Computed values

HSE06 run on tetragonal CaAgSiGe2 (I4mm) (remark: doubtful: it includes the strain energy of another functional's geometry) finished: formation energy = -0.16 eV/atom
SCAN+rVV10 run on monoclinic TaNbPt2S6Se2 (Cm) finished: formation energy = -0.73 eV/atom
r²SCAN run on tetragonal Sc2Te (I4/mmm) finished: formation energy = -0.89 eV/atom
PBEsol run on monoclinic BeCd5S4Se2 (Cm) finished: formation energy = -0.62 eV/atom
HSE06 run on monoclinic KNaIn2I2Br2 (P2/m) finished: formation energy = -1.16 eV/atom
r²SCAN run on Cs2BaSrF6 (Fm-3m) finished: formation energy = -3.62 eV/atom
MS0 run on MgHgZn2Se4 (I-42m) finished: formation energy = -0.74 eV/atom
GAM run on hexagonal RbBaBi (P63/mmc) finished: formation energy = -0.43 eV/atom
HSE06 run on rhombohedral Hf3PtS7Te (R3m) finished: formation energy = -1.25 eV/atom
PBEsol run on CsLiPdF6 (P312) finished: formation energy = -2.12 eV/atom
PBEsol run on rhombohedral ScBiSbInO6 (R3) finished: formation energy = -1.91 eV/atom
r²SCAN run on BaSc2O2 (I4/mmm) finished: formation energy = -2.44 eV/atom
LDA run on monoclinic SrWO4 (strontium tungstate) (P2/c) (remark: doubtful: it includes the strain energy of another functional's geometry) finished: formation energy = -2.97 eV/atom; vs measured: SrWO4 (I41/a): formation enthalpy -1639 kJ/mol, or -2.832 eV/atom (298 K, Barin's thermochemical tables)
r²SCAN run on rhombohedral Al4PSb3 (R3m) finished: formation energy = -0.32 eV/atom
WC run on rhombohedral LaGaSe2 (R-3m) finished: formation energy = -1.32 eV/atom
LDA run on tetragonal Cu2OSe (I-42d) (remark: doubtful: it includes the strain energy of another functional's geometry) finished: formation energy = -0.38 eV/atom